Calculated properties

* Fe1 Ga6 Zn6 (C2/m): MACE-MPA-0 (machine-learned potential) (remark: doubtful: it relaxed to a cell whose proportions differ from the given one's by over 8%) ΔEf -0.02 eV atom⁻¹
* Ba3NaMg4 (P4/mmm): HSE06 (remark: doubtful: it includes the strain energy of another functional's geometry) ΔEf -0.01 eV atom⁻¹
* Ga2 Ru1 (P4/mmm): r²SCAN+SOC ΔEf -0.35 eV atom⁻¹ [observed: Ga2 Ru1 (Fddd): formation enthalpy = -123 kJ/mol (give or take 0.017, by direct synthesis calorimetry)]
* Mg1 Sb1 Se3 (R3̄): SevenNet-0+D3(BJ) (machine-learned potential) ΔEf -0.49 eV atom⁻¹
* Co1 Pt7 Si2 (I4/mmm): LDA ΔEf -0.43 eV atom⁻¹
* In1 S1 Sc3 Te5 (Cm): r2SCAN (remark: doubtful: it includes the strain energy of another functional's geometry) ΔEf -1.26 eV atom⁻¹
* Nb9S8 (P1): PBEsol ΔEf -1.03 eV atom⁻¹
* Hg1 Ti2 Zr2 (Cmmm): r2SCAN ΔEf -0.04 eV atom⁻¹
* C2 N2 S2 Zn1 (C2/c): PET-OMAD-S (machine-learned potential) ΔEf 0.14 eV atom⁻¹
* ruthenium monosilicide (RuSi) (Fm3̄m): LDA (remark: doubtful: it includes the strain energy of another functional's geometry) ΔEf 0.01 eV atom⁻¹ [observed: RuSi (phase not stated): formation enthalpy = -67 kJ/mol (298 K)]
* In1 Te4 Ti2 (P2/m): PBEsol ΔEf -0.58 eV atom⁻¹
* Cd1 Cl6 Pb1 (R3̄): SevenNet-0+D3(BJ) (machine-learned potential) ΔEf -0.94 eV atom⁻¹
* Ag1 K5 O2 Pt1 (P4/mmm): HSE06 (remark: doubtful: it includes the strain energy of another functional's geometry) ΔEf -0.67 eV atom⁻¹
* RbKAgP (P21/m): r2SCAN ΔEf -0.43 eV atom⁻¹
* Ni2 Si2 Sr1 (I4/mmm): SevenNet-0 (machine-learned potential) ΔEf -0.59 eV atom⁻¹
* Cs3 F6 Rh1 (C2/m): BLYP (remark: doubtful: it includes the strain energy of another functional's geometry) ΔEf -2.45 eV atom⁻¹
* Al4 Cu1 Rh1 (C2/m): BEEF-vdW ΔEf -0.41 eV atom⁻¹
* Pd5Pt4 (C2/m): PET-OMAD-S (machine-learned potential) ΔEf -0.04 eV atom⁻¹
* Ba4C2N4Br2ICl (P1): HSE06 ΔEf -1.57 eV atom⁻¹
* ordered Ta₀.₈Nb₀.₂Se₂ (Cm): r2SCAN (remark: doubtful: it includes the strain energy of another functional's geometry) ΔEf -0.94 eV atom⁻¹
* Al2 C2 Ta1 (Immm): PBEsol ΔEf 0.08 eV atom⁻¹
* CsKGe2H6 (Pm): r2SCAN ΔEf -0.19 eV atom⁻¹
* In3 Ru2 Ti3 (P6̄2m): WC (remark: doubtful: it includes the strain energy of another functional's geometry) ΔEf -0.35 eV atom⁻¹
* Ga4In4P5As3 (Pmm2): r2SCAN ΔEf -0.41 eV atom⁻¹
* Cu2 Ga1 Y4 Zn1 (R3̄m): PET-OMat-S (machine-learned potential) ΔEf -0.37 eV atom⁻¹
* V2Ru3 (I4/mmm): OFR2 (remark: doubtful: it includes the strain energy of another functional's geometry) ΔEf -0.19 eV atom⁻¹
* Mo1 Se4 Ta2 Te2 (P6̄m2): LDA (remark: doubtful: it includes the strain energy of another functional's geometry) ΔEf -0.64 eV atom⁻¹
* Cu6 Hf1 Mg3 Ti2 (Cmmm): PBEsol ΔEf -0.07 eV atom⁻¹
* Hf3 Pt1 Te8 (P3̄m1): r2SCAN (remark: doubtful: it includes the strain energy of another functional's geometry) ΔEf -0.85 eV atom⁻¹
* Ca1 O6 Sn2 Zn3 (P4mm): LDA ΔEf -1.67 eV atom⁻¹
* triuranium silicide (U₃Si) (I4/mmm), initial structure: C2/m: r2SCAN ΔEf -0.26 eV atom⁻¹ [observed: U3Si (I4/mcm): formation enthalpy = -22 kcal/mol (298 K)]
* Co8 Ir1 Rh1 (P3m1): PBEsol ΔEf 0.07 eV atom⁻¹